Simulation summary

compound	symmetry	system	method	remark	workfunction [eV]	measured
(100)-oriented AgBa2Sr surface	No. 62	4.2 Å thick layer	r²SCAN+SOC	-	2.28	-
(001)-oriented Ag2Al surface	No. 129	12.0 Å thick layer	GGA-PBEsol	-	4.58	-
SrGe2As2	R-3m	sheet, 3 layers	rev-vdW-DF2	-	4.17	-
(110)-oriented Fe5ScTa4 surface	No. 123	6.4 Å thick layer	r²SCAN	doubtful	4.51	-
(110)-oriented Ru5YZr4 surface	No. 123	6.9 Å thick layer	HSE06	-	4.18	-
Cu7In6	R-3m	(10-11) surface, 8.9 Å film	GGA-PBEsol	-	4.26	-
(10-10)-oriented Al3Au2CuHf3 surface	No. 189	5.8 Å thick layer	GGA-PBEsol	-	4.03	-
(11-20)-oriented Ba2IrNiZn6 surface	No. 166	13.2 Å thick layer	r²SCAN	-	3.19	-
(100)-oriented AuNiSn3 surface	No. 14	13.1 Å thick layer	GGA-PBEsol	-	4.49	-
ThPt2B2C	I4/mmm	(100) surface, 3.8 Å film	SOGGA	-	4.41	-
(11-20)-oriented AuCuZr surface	No. 187	8.9 Å thick layer	r²SCAN+SOC	-	4.34	-
(110)-oriented AlFeRuTa surface	No. 216	12.7 Å thick layer	r²SCAN	doubtful: the cells may be in different spin or electronic states, so their differences needn't come from the stated change	4.62	-
HfGeTe	-	(100) film, about 10 Å thick, with Pb for the outermost Ge	GGA-PBEsol	-	4.24	-
Ir3Cu4Al3	P2/m	(100) surface, 22.5 Å film	HSE06	doubtful: the cells may differ in a second way, such as a distortion that only some of them made, so their differences needn't come from the stated change	4.53	-
(11-20)-oriented 1T-palladium diselenide surface	-	7.5 Å thick layer	r²SCAN	-	4.84	PdSe2 (puckered pentagonal layered, Pbca): work function 4.88 eV (film, 20 layers, Kelvin probe force microscopy)
Fe2Sb3	R-3c	(10-11) surface, 5.2 Å film	HISS	doubtful	4.78	-
(10-10)-oriented Ca2IrMg3 surface	No. 194	5.1 Å thick layer	vdW-DF-cx	-	1.92	-
(110)-oriented FeGaMnV surface	No. 216	4.0 Å thick layer	GGA-PBEsol	doubtful	4.61	-
(110)-oriented Al5Cu surface	No. 47	4.5 Å thick layer	GGA-PBEsol	-	4.33	-
(001)-oriented GeVZr surface	No. 139	21.6 Å thick layer	r²SCAN+rVV10	-	3.02	-
(100)-oriented Ag4Cu3 surface	No. 107	4.2 Å thick layer	LDA	doubtful	4.34	-
(110)-oriented Ni2Ta3 surface	No. 139	4.5 Å thick layer	r²SCAN+rVV10	-	4.67	-
(100)-oriented CrFeSi2Y surface	No. 119	5.8 Å thick layer	WC	-	3.74	-
(0001)-oriented Pt3Ti2Zn2 surface	No. 166	13.2 Å thick layer	r²SCAN+SOC	-	4.48	-
Sc4Ir3Ag	R-3m	(11-20) surface, 9.1 Å film	HSE06	-	3.89	-
(110)-oriented Co4Pt5Zn surface	No. 123	7.6 Å thick layer	r²SCAN	-	5.03	-
(11-20)-oriented HfOZr surface	No. 156	6.5 Å thick layer	WC	-	2.48	-
HfInNiPt	-	(110) film, about 9 Å thick, with cadmium in place of the outermost indium	GGA-PBEsol	-	4.29	-
CaSc4Zn5	P4/mmm	(101) surface, 9.9 Å film	r²SCAN	-	3.46	-
(100)-oriented CoCu2O2S2Sr2 surface	No. 139	5.7 Å thick layer	GGA-PBEsol	-	3.58	-
(001)-oriented LaPdSn2 surface	No. 63	4.6 Å thick layer	GGA-PBEsol	-	4.25	-
CoGa2Al6	Immm	(100) surface, 8.2 Å film	r²SCAN	-	4.50	-